Simulation summary

## orthorhombic Cs4GeP4Se12 (Pca2_1), geometry: r2SCAN-rVV10
G0W0 from r2SCAN results
calculated band gap: 2.72 eV
experimental value: Cs4GeP4Se12 (orthorhombic): band gap 2.0 eV

## mullite-type PbAlO4B
r2SCANh results
calculated band gap: 4.10 eV

## orthorhombic In2La2BaSe7 (Pbam)
rVV10 results
calculated band gap: 0.58 eV

## orthorhombic MoBr3 (Pmmn)
revTPSS results
remark: it relaxed far from the starting structure
calculated band gap: 1.57 eV

## cotunnite-type SnCl2 (Pnma), geometry: r2SCAN-rVV10
QSGW results
calculated band gap: 5.47 eV
experimental value: band gap 3.9 eV (300 K, diffuse reflectance)

## Gd-211 (CuGd2BaO5)
r2SCANh results
calculated band gap: 2.93 eV

## LaCuOTe (P4/nmm), on the r2SCAN structure
an optimally tuned hybrid with spin-orbit coupling results
calculated band gap: 2.30 eV
experimental value: band gap 2.31 eV (P4/nmm, 298 K, bulk)

## WOCl4 (I4)
revTPSS results
remark: it relaxed far from the starting structure
calculated band gap: 2.06 eV

## wurtzite-derived Zn2PN3
revPBE+D3 results
calculated band gap: 2.74 eV
experimental value: band gap 3.7 eV (powder, diffuse reflectance)

## Yb2CdS4 (Fd-3m)
vdW-DF-cx results
calculated band gap: 0.00 eV
experimental value: optical gap 2.5 eV (spinel, approximate, optical absorption)

## tetragonal GaTlTe2 (I4/mcm)
r2SCAN0 results
calculated band gap: 1.86 eV
experimental value: band gap 0.84 eV (thermal gap from electrical transport)

## CdCl2-type NiI2
PBE0 results
calculated band gap: 3.17 eV
experimental value: band gap 1.8 eV (single crystal, 100 K, photoconductivity)

## orthorhombic PbSrO3 (Pnma), at the r2SCAN geometry
r2SCANh results
calculated band gap: 1.44 eV
experimental value: band gap 1.76 eV (optical)

## sursassite (Mn2Al3Si3O14H3)
r2SCAN+rVV10 results
calculated band gap: 3.65 eV

## trigonal ZrLi2F6
SCAN results
calculated band gap: 7.45 eV

## Fe2B2O5 (P-1)
revPBE results
calculated band gap: 0.31 eV
experimental value: band gap 3.6 eV (absorption edge from diffuse reflectance)

## tetragonal NiLaO2 (P4/mmm)
HSE results
calculated band gap: 0.00 eV

## Be2SiO4 (R-3)
B3LYP results
calculated band gap: 8.20 eV
experimental value: band gap 8.5 eV (single crystal, 300 K, estimate from VUV reflection and luminescence excitation spectra)

## scheelite-type SrMoO4 (I41/a), on the r2SCAN structure
DD-RSH-CAM with spin-orbit coupling results
calculated band gap: 7.01 eV

## tetragonal ZnNa2Ge2Se6 (I4/mcm)
r2SCAN+D4 results
calculated band gap: 1.67 eV
experimental value: ZnNa2Ge2Se6 (tetragonal): band gap 2.36 eV

## monoclinic BaKB5O9 (P2_1/c), at the r2SCAN geometry
G0W0 from HSE06 results
calculated band gap: 8.68 eV

## tetragonal Mn3O4 (I4_1/amd)
AM05 results
calculated band gap: 0.71 eV

## hexagonal K2Si4O9 (P6_3/m)
HSE06+D3 results
calculated band gap: 6.80 eV

## cubic AlSb (F-43m), geometry: r2SCAN-rVV10
an optimally tuned hybrid with spin-orbit coupling results
calculated band gap: 1.66 eV
experimental value: band gap 1.6 eV

## chalcopyrite CdSiAs2, at the r2SCAN geometry
evGW0 results
calculated band gap: 1.55 eV
experimental value: band gap 1.55 eV (chalcopyrite, 298 K, direct)

## CaMg2Bi2 (P-3m1), on the r2SCAN+rVV10 structure
G0W0 from r2SCAN, plus r2SCAN's shift by spin-orbit coupling results
calculated band gap: 0.94 eV

## wurtzite ZnS (P63mc), on the r2SCAN structure
G0W0 from r2SCAN results
calculated band gap: 3.77 eV
experimental value: band gap 3.91 eV (2H, 2 K, gap at Gamma)

## monoclinic In2Li2GeSe6 (Cc), geometry: r2SCAN-rVV10
QSGW results
calculated band gap: 3.16 eV
experimental value: band gap 2.3 eV (powder)

## orthorhombic GaLiO2 (Pna2_1), at the r2SCAN geometry
G0W0 from r2SCAN results
calculated band gap: 6.20 eV
experimental value: band gap 5.6 eV (powder, optical band gap)

## sulvanite-type NbCu3Se4
r2SCANh results
calculated band gap: 2.16 eV
experimental value: band gap 2.13 eV (optical)

## triclinic CuCsS6 (P-1)
optB88-vdW results
calculated band gap: 0.78 eV
experimental value: band gap 2.2 eV

## CaZn2P2 (P-3m1), on the r2SCAN structure
DD-r2SCANH with spin-orbit coupling results
calculated band gap: 1.60 eV